Calculated properties

* KNaCuAs in Ama2: DFT (PBEsol) calculated band gap 0.83 eV
* Ba2SrCaSe4 in P2/m, keeping the Ba2SrCaTe4 lattice: DD-r2SCANH calculated band gap 3.84 eV
* SiSe2 in C2221: B1WC calculated band gap 2.92 eV [experiment: SiSe2 (phase not stated): band gap 2.4 eV]
* Hg4ZnS2Te3 in R3m, keeping the Cd4ZnS2Te3 lattice: HSE06 hybrid DFT calculated band gap 0.00 eV
* TlScCl2F4 in C2/m: HSE06 hybrid DFT calculated band gap 3.42 eV
* FrGaO2 in I-42d, (001)-plane biaxial strain: -1.2%: HSE12 calculated band gap 5.07 eV
* AuAsCO in P2_1/m, keeping the AgAsCO lattice: HSE06+D3(BJ) calculated band gap 1.43 eV
* Ba3Lu4O9 in R3, +0.75% uniaxial strain along [1-100]: HSE06 hybrid DFT calculated band gap 4.98 eV [experiment: unstrained Ba3Lu4O9 (R3): band gap 5.64 eV (powder, diffuse reflectance)]
* Fe5S4 in I4/m: r2SCAN+rVV10 calculated band gap 0.00 eV
* Sr2MgTeO6 in C2/m: r2SCAN+D3(BJ)-ATM calculated band gap 3.60 eV
* Zn4SeSPo2 in I-4: HSEsol calculated band gap 1.30 eV
* B2AsBi in P-4m2, keeping the B2AsSb lattice: CAM-B3LYP calculated band gap 3.55 eV
* Sn6S5Se in P-3m1, keeping the Pb6S5Se lattice: DFT (PBEsol) calculated band gap 0.00 eV
* CuHg2AlTe4 in I-42m: HSE06 hybrid DFT calculated band gap 0.97 eV
* TiGeO4 in Cmmm, +0.75% strain applied along the [001] axis: BLYP calculated band gap 0.92 eV
* SnZnSeTe in Pm: MS1 calculated band gap 0.00 eV